Computed values

| Crystal | Symmetry | Functional | Cell volume per atom [Å³ per atom] | measured |
|---|---|---|---|---|
| SmCuP2 | I4/mmm | r²SCAN | 17.6 | volume = 17.90 Å³/atom (diffraction) |